We ran LDA on Br2 K1 Tl1 [P4/mmm] and found that its cell volume per atom is 28.1 Å^3/atom.
We ran r2SCAN on Sb2 Te3 [P-3m1] and found that its cell volume per atom is 34.6 Å^3/atom. Measurements on Sb2 Te3 (R-3m) find a volume of 31.24 Å³/atom (diffraction).
When Al1 Ba2 Si3 [Imm2] is calculated with optB86b-vdW, the cell volume per atom is 25.9 Å^3/atom.
We ran r2SCAN+rVV10 on beta-TeI and found that its cell volume per atom is 38.7 Å^3/atom. As measured, TeI (C2/m) has a volume of 37.97 Å³/atom (diffraction).
When I2 La2 O8 [Pc] is calculated with r2SCAN+rVV10, the cell volume per atom is 15.1 Å^3/atom.
When B2 Be1 [R3m] is calculated with PBEsol, the cell volume per atom is 7.5 Å^3/atom.
When Be1 Cs1 P1 [C2/m] is calculated with r2SCAN, the cell volume per atom is 27.3 Å^3/atom.
When Cl4 Cs3 Tl1 [Fmm2] is calculated with r2SCAN, the cell volume per atom is 40.9 Å^3/atom.
When Na2 S4 Sn1 Sr1 [I-42m] is calculated with r2SCAN, the cell volume per atom is 25.5 Å^3/atom. Experiment gives Na2 S4 Sn1 Sr1 (R3c) a volume of 24.32 Å³/atom (296 K, diffraction).
We ran r2SCAN+rVV10 on Mg2GePCl5 [P3m1] and found that its cell volume per atom is 22.8 Å^3/atom.
We ran HSE06 on SrZnGeO4 [I-4] and found that its cell volume per atom is 14.6 Å^3/atom.
We ran r2SCAN+U on MnTiO3 [Pnma] and found that its cell volume per atom is 10.4 Å^3/atom. As measured, MnTiO3 (R-3) has a volume of 10.89 Å³/atom (diffraction).
We ran r2SCAN on Ho2MgTiO6 [P21] and found that its cell volume per atom is 11.2 Å^3/atom.
We ran r2SCAN+rVV10 on LiCrTeSe [R3m] and found that its cell volume per atom is 20.8 Å^3/atom.
When Cd4 Cs1 Rh2 [P4/mmm] is calculated with r2SCAN, the cell volume per atom is 27.6 Å^3/atom.
When Cl3 Cu1 Mg1 [R-3c] is calculated with r2SCAN, the cell volume per atom is 20.3 Å^3/atom.
When Nb1 S6 Ta2 [P-31m] is calculated with optB86b-vdW, the cell volume per atom is 19.2 Å^3/atom.
When MgAuBi [F-43m] is calculated with r2SCAN, the cell volume per atom is 24.4 Å^3/atom.
We ran r2SCAN on Li1 N4 Ti3 [I4/mmm] and found that its cell volume per atom is 9.2 Å^3/atom.
We ran r2SCAN+rVV10 on Ba4 Cl1 H1 N2 [R-3m] and found that its cell volume per atom is 25.4 Å^3/atom.
We ran r2SCAN on AcAgH3 [Pm-3m] and found that its cell volume per atom is 13.2 Å^3/atom.
When B2 Lu1 Na1 Pd6 [Fm-3m] is calculated with r2SCAN, the cell volume per atom is 15.0 Å^3/atom.
When Ca1 Ni2 P1 Si1 [I4mm] is calculated with r2SCAN, the cell volume per atom is 14.5 Å^3/atom.
We ran r2SCAN on O6 Rb1 Te1 V1 [P1] and found that its cell volume per atom is 13.9 Å^3/atom.